According to PBEsol, In₃NiSc₄ (P4/mmm, tetragonal) (spins ferromagnetic) has a volume per atom of 19.9 Å^3/atom. Measurements on Hf2CuSb3 (P-4m2) find a volume of 22.03 Å³/atom (diffraction). At the rev-vdW-DF2 level, Hf₂CuSb₃ (P4̄m2, tetragonal) shows a volume per atom of 22.2 Å^3/atom. At the PBEsol level, SnPb2S3 (P-3m1) shows a volume per atom of 25.0 Å^3/atom. According to PET-OMat-S (machine-learned potential), CuPtCr₂ (P4/mmm, tetragonal) has a volume per atom of 12.7 Å^3/atom. At the PBEsol level, Cs₂TeCl₄Br₂ (I4/mmm, tetragonal) shows a volume per atom of 33.1 Å^3/atom. According to r²SCAN+SOC, CaRh3Si2 (P6/mmm) has a volume per atom of 16.1 Å^3/atom. At the EAM (force field) level, Ag5Au3 (Amm2) shows a volume per atom of 16.9 Å^3/atom. At the PBEsol level, CoRh3As4S4 (R3) shows a volume per atom of 15.4 Å^3/atom. According to r2SCAN, MAX-phase AlHf₂C has a volume per atom of 16.5 Å^3/atom. According to r2SCAN, Co₃Zr (Pm3̄m, cubic) has a volume per atom of 12.9 Å^3/atom. At the PET-OMAD-S (machine-learned potential) level, Ga₂Ag₂Y (I4/mmm, tetragonal) shows a volume per atom of 18.9 Å^3/atom. As measured, HfSiO4 (I41/amd) has a volume of 10.73 Å³/atom (diffraction). According to r2SCAN, HfSiO₄ (Cmmm, orthorhombic) has a volume per atom of 10.1 Å^3/atom. At the HSE06 level, In₂AgCuS₃Te (Cm, monoclinic) shows a volume per atom of 25.0 Å^3/atom. According to HSE06+D3, C16H4Br4N4 (P-1) (+2.4% biaxial strain in the (100) plane) has a volume per atom of 14.6 Å^3/atom. According to HSE06, Al₂SbAsS₆Se₂ (P1, triclinic) has a volume per atom of 26.8 Å^3/atom. According to optPBE-vdW, ScSeCl (Pmmn, orthorhombic) has a volume per atom of 25.5 Å^3/atom.